DFT results

[PBE+D3(BJ)] trigonal tellurium, -1.5% [11-20] uniaxial strain (remark: without LO-TO splitting): highest zone-center phonon = 125 cm⁻¹; vs experiment: unstrained Te (P3121): highest zone-centre phonon = 141.2 cm⁻¹ (powder, Raman)
[PBE+U] AgFeMo2O8 [P2/c]: volume = 12.3 Å³ per atom
[PBEsol] NbO6Sr2Zr [P4/mmm], at 5 GPa: volume = 13.1 Å³ per atom
[SevenNet-0 (machine-learned potential)] WAlB3 [Cm] (remark: without LO-TO splitting): highest zone-center phonon = 700 cm⁻¹
[PBE] CaMnSSe [Cm], +0.8% [100] uniaxial strain: largest spin moment on one atom = 4.649 μB
[PET-MAD-S 1.6 (machine-learned potential)] GeSiTi2 [C2/m]: volume = 15.2 Å³ per atom
[vdW-DF-C09] PtSiV [P-62m] (remark: not the ground state): density of states within about 0.2 eV of the Fermi level = 0.653 states/eV per atom, spin polarisation near the Fermi level = 18.74 %, largest spin moment on one atom = 1.067 μB
[PBEsol] Sr2HfTiO6 [Amm2] (remark: doubtful): hole mass (harmonic mean over directions) = 1.227 m_e